Computed values

| formula | symmetry | case | functional | result | measured |
|---|---|---|---|---|---|
| 2H-carborundum | #186 | +2% biaxial strain in the (11-20) plane | DFT-LDA | average volume per atom 10.4 A^3/atom | unstrained SiC (P63mc): volume 10.34 Å³/atom (diffraction) |
| BN | Fmm2 | +2.4% biaxial strain in the (010) plane, other dimensions held | DFT-LDA | min. optical phonon freq. at Γ (imag. as negative) 741.8 cm-1 | - |
| TiCu | Amm2 | -1% uniaxial strain along [100] | DFT (PBEsol) | density of states within about 0.2 eV of the Fermi energy 1.036 states/eV per atom | - |
| trigonal SSe3Sn2 | #156 | at 1.5 GPa | PBE+D3(BJ) | cell parameter a 3.772 Å; lattice parameter c 11.52 Å; ρ_calc 5.925 g/cm3; mean nearest-neighbour distance 2.672 Å; shortest Sn–neighbor distance in the first coordination shell 2.613 Å; longest Sn bond length in the first coordination shell 2.706 Å | - |